DFT results

Q: What does GGA-PBEsol give for Ag2ZnPbTe4 (I-42m, tetragonal)?
A: The volume is 31.9 Å³ per atom.

Q: What does BLYP give for In2AlGaB2N6 (P1, triclinic) (at 4.5 GPa)?
A: The theoretical band gap is 1.90 eV.

Experimentally, unstrained ZrGeO4 (I41/a) has a volume of 10.41 Å³/atom (diffraction).
Q: What does r²SCAN give for ZrGeO4 (I41/amd) (-1% biaxial strain in the (001) plane)?
A: The volume is 11.6 Å³ per atom.

Q: What does PET-OMat-S (machine-learned potential) give for AgAu2InSb2 (P-4m2, tetragonal)?
A: The formation energy is -0.05 eV per atom.

Task: estimate the GFN1-xTB (tight binding) result for Si2Ge3C (Imm2, orthorhombic) (remark: without LO-TO splitting).
Answer: highest zone-center phonon 497 cm⁻¹

Q: What does r²SCAN give for GaAl3AsSb3 (R3m) (+3% uniaxial strain along [1-100])?
A: The mean transverse strain is -0.672 %.

Task: estimate the MACE-MPA-0 (machine-learned potential) result for ordered KSe0.5S0.5 (P63mc, hexagonal) (ε_biax = +4.5% in the (0001) plane).
Answer: volume 35.9 Å³ per atom

Q: What does N12 give for HfSn2O6 (P-31m, trigonal) (+2.4% uniaxial strain parallel to [0001])?
A: The lowest optical phonon at the zone centre (negative if imaginary) is 105.5 cm⁻¹, the mean electronic relative permittivity is 4.364, the long-wavelength refractive index (mean over directions) is 2.089 and the birefringence (extraordinary less ordinary index) is -0.040.

Task: estimate the r²SCAN result for NiZrO3 (R-3, rhombohedral) (ε_biax = +1% in the (10-10) plane).
Answer: lowest optical phonon at the zone centre (negative if imaginary) 165.6 cm⁻¹

Task: estimate the r²SCAN result for K2Te5 (C2/m, monoclinic).
Answer: volume 38.0 Å³ per atom

Task: estimate the LDA result for MgGeTe2 (P63mc, hexagonal) (remark: without LO-TO splitting).
Answer: highest zone-center phonon 296 cm⁻¹

Q: What does r2SCAN+D3(BJ)-ATM give for YGaV2O8 (I-4, tetragonal)?
A: The formation energy is -2.68 eV per atom.

Task: estimate the optB86b-vdW result for WTiC2 (P-6, hexagonal).
Answer: theoretical band gap 0.00 eV

Experimentally, Ta (Im-3m) has a band gap of 0 eV (a metal, no gap).
Q: What does GW (G₀W₀@PBEsol) give for Ta (Im-3m)?
A: The theoretical band gap is 0.00 eV.

Task: estimate the PET-OMat-S (machine-learned potential) result for Ti6O (P-31m, trigonal) (+1.2% uniaxial strain parallel to [0001]).
Answer: energy relative to the unstrained cell 1.243 meV/atom and uniaxial stress, positive in tension 2.177 GPa

Task: estimate the HSE06 result for GeTiO3 (P21/m, monoclinic).
Answer: theoretical band gap 3.41 eV